crystal  space group  case  method  volume per atom [A^3/atom]  experimental value
AgAsO2  P21  -  r²SCAN  14.8  -
DyThNi4  Pmmm  -  r²SCAN  17.5  -
Sc2Os3Ir  P63/mmc  -  r²SCAN  16.5  -
SrCoSi3  I4mm  -  r²SCAN  16.8  -
Mn6RhPt  P4/mmm  -  r²SCAN  14.2  -
hexagonal Li2O2  P63/mmc  -  r²SCAN+rVV10  7.9  volume 8.47 Å³/atom (diffraction)
Ti4GeSi7  I212121  -  r²SCAN  14.2  -
Ca3Pd7C2  R-3m  -  r²SCAN  16.5  -
MoGa2  Cmcm  -  r²SCAN+rVV10  15.0  -
K3Mn2O8  R-3m  -  r²SCAN+U  15.4  -
Ba(BF4)2  C2/m  -  r²SCAN  12.6  volume 12.61 Å³/atom (200 K, diffraction)
Li2MgSnSe4  I-4  -  r²SCAN  25.8  -
K2Ga3  I4/mmm  -  r²SCAN  27.2  -
CoOF  P21  -  r²SCAN+U  10.3  -
CeCr2Si2C  P4/mmm  NM calculation  r²SCAN  13.8  CeCr2Si2C (P4/mmm): volume 14.20 Å³/atom (diffraction)
Cu3TaTe4  P-43m  -  r²SCAN+rVV10  25.7  -